Q: What does r2SCAN give for a (311)-oriented TiNb2 surface (C2/m)?
A: The work function φ is 4.5 eV.

Measurements on GeS2 (Fdd2) find a volume of 24.82 Å³/atom (diffraction).
Task: estimate the HSE06+D3 result for orthorhombic GeS2.
Answer: volume per atom 25 Å3/atom

Q: What does DD-r2SCANH with spin-orbit coupling give for ordered Mg0.5Cd0.5Te0.75Se0.25 (P-4m2)?
A: The computed E_gap is 2.3 eV.

Task: estimate the r2SCAN result for MnFe3Al2 (Cmmm).
Answer: crystal density 6.04 g/cm^3, energy above the lowest-energy combination of other phases 66 meV per atom, cohesive energy 4.23 eV/atom and density of states at the Fermi energy 0.47 per eV per atom

Q: What does r2SCAN+rVV10 give for Fe5Ga3 (Cmmm)?
A: The volume per atom is 13 Å3/atom.

Q: What does r2SCAN+rVV10 give for FeB2 (Pnma)?
A: The minimum site-exchange energy of two unlike atoms is 4.62 eV.

Q: What does r2SCAN give for a (111)-oriented ordered VW0.5Mo0.5 surface (F-43m)?
A: The surface energy per unit area is 3.2 J m-2.

Task: estimate the r2SCAN+rVV10 result for Sc2ZnN (Cmcm).
Answer: elongation of the Wulff polyhedron 1.09, equilibrium crystal shape (ECS) flatness 1.002, percentage area of the main crystallographic form in the equilibrium habit 50 %, area-averaged γ of the equilibrium crystal shape (ECS) 1.66 J m-2, formation energy E_f of 5 nm NPs -1.068 eV/atom and Wulff shape sphericity Ψ 0.90

Q: What does HSE06 give for Th2C2Te (C2/m)?
A: The magnetic moment per atom is 0.0 μ_B/atom.

Q: What does HSE06 give for ZnGeTeO6 (P312)?
A: The computed minimum direct band gap is 4.11 eV.

Task: estimate the r2SCAN result for a (110)-oriented RbTlSe3 surface (P21/c).
Answer: surface energy per unit area 0.1 J m-2

Q: What does r2SCAN+rVV10 give for Y5Ag2Sb (I4/mcm)?
A: The volume per atom is 27 Å3/atom.

Task: estimate the r2SCAN+rVV10 result for a (110)-oriented CdBeTe2 surface (Pna21).
Answer: surface energy per unit area 0.4 J m-2

Task: estimate the r2SCAN result for Ti2Cr2C3 (R-3m) (spin polarization neglected).
Answer: computed E_gap 0.0 eV

Q: What does G₀W₀@r2SCAN, before the exciton give for Ba3MgTa2O9 (P-3m1)?
A: The computed fundamental gap from G0W0 without electron–hole interaction is 5.43 eV.

Q: What does the study of adsorption in HSE06+D4 (starting from r2SCAN+rVV10's structures) give for the (20-1) surface of Sb2AsSe2 (C2/m)?
A: The HSE06-D4 adsorption energy of CO is -0.19 eV.

Q: What does r2SCAN+rVV10 give for a (001)-oriented GaPb2Sb surface (I-42d)?
A: The work function φ is 3.8 eV.

Q: What does r2SCAN+rVV10 give for K2AgP (Cmcm)?
A: The magnetic moment per atom is 0.0 μ_B/atom.

Q: What does r2SCAN give for Y3Au3Sb4 (I-43d)?
A: The formation energy from the elements is -0.9 eV/atom.

Task: estimate the r2SCAN result for a (0001)-oriented Fe7Pt6 surface (R-3m) (remark: on the Pt side of (0001), S next to Fe and Pt, H to Pt).
Answer: H2S dissociated-state energy with the fragments next to each other (r2SCAN meta-GGA) -1.64 eV

Task: estimate the r2SCAN result for Ba3Ru2O9 (R-3c).
Answer: maximum magnetic moment on an individual atom 0.94 Bohr magnetons, μ0M 0.23 T, Fermi-level spin polarization magnitude 100 % and energy of the lowest non-ferromagnetic order relative to the ferromagnetic state 9 meV per magnetic atom

Q: What does a search for surface states (r2SCAN) give for AcGaO3 (Pm-3m) (face: (2 1 1))?
A: The computed part of the energy gap Eg taken up by surface states is 0.23 eV, the computed energy by which filled surface states extend into the bandgap is 0.15 eV and the computed band gap narrowing due to unoccupied surface states is 0.08 eV.

Q: What does r2SCAN+U give for Mn23SnF48 (P1)?
A: The crystal density is 4.05 g/cm^3 and the energy above the lowest-energy combination of other phases is 10 meV per atom.

Q: What does r2SCAN give for the magnesium interstitial (Mg_i) in wurtzite InN?
A: The binding energy Eb of one inserted Mg atom is -1.58 eV, the insertion voltage for a single Mg atom is -0.79 V, the volume change on inserting one Mg atom is 16.8 Å3 and the difference in total cell magnetic moment (with minus without one interstitial Mg atom) is 0.00 Bohr magnetons.